## Ag3CuTeS in P2_1
a learned potential, at 300 K with vibrations, on a structure that the potential relaxed and DFT didn't results
V(300 K) from an ML potential including phonons: 20.03 Å³/atom

## BeSiN2 in Pmc21
a learned potential, at 300 K with vibrations, on a structure that the potential relaxed and DFT didn't results
V(300 K) from an ML potential including phonons: 8.34 Å³/atom
expt.: BeSiN2 (Pna21): volume 8.36 Å³/atom (diffraction)